According to r2SCAN meta-GGA, GeSi3 (R-3m, no. 166) has a heat of formation of 0.01 eV per atom.
According to r2SCAN meta-GGA, Rb2PbO3 (Cmc2_1, no. 36) has an atomic volume of 20.5 Å³/atom. As measured, Rb2PbO3 (Cmc21) has a volume of 20.34 Å³/atom (diffraction).
At the DFT-LDA level, CoTiTe (F-43m, no. 216) shows a theoretical density of 8.06 g/cm^3, an energy relative to competing phases of 90 meV atom⁻¹ and a N(EF) of 1.50 per eV per atom.
According to r2SCAN meta-GGA, BaCu6Au2Te3 (110) (P4mm, no. 99) has an E_vac − EF of 4.02 eV.
According to r2SCAN meta-GGA, CuBS2 (P-4m2, no. 115) has a heat of formation of -0.35 eV per atom.
According to r2SCAN+rVV10, MgP4 (P4_12_12, no. 92) has a theoretical band gap Eg of 1.63 eV.
According to r2SCAN+U, stishovite (SiO2) has a heat of formation of -2.98 eV per atom. Experiment gives it a formation enthalpy of -874.4 kJ/mol (stishovite, 298 K).
According to r2SCAN+D4, GaGeSe (R-3m, no. 166) has a bulk modulus K of 37 GPa.
According to r2SCAN+rVV10, NaNbSe2 (P6_3/mmc, no. 194) has a bulk modulus K of 71 GPa.
According to r2SCAN meta-GGA, GaAl3Se6 (P3, no. 143) has a shear modulus μ of 13 GPa and a Young's modulus of elasticity of 30 GPa.
At the HSE06 hybrid DFT level, MoBO3 (P6_3/mmc, no. 194) shows a maximum magnetic moment on an individual atom of 1.61 Bohr magnetons and a net magnetization of 0.00 T.
At the r2SCAN+U level, Ba3Cu26O16 (R32, no. 155) shows a heat of formation of -0.86 eV per atom.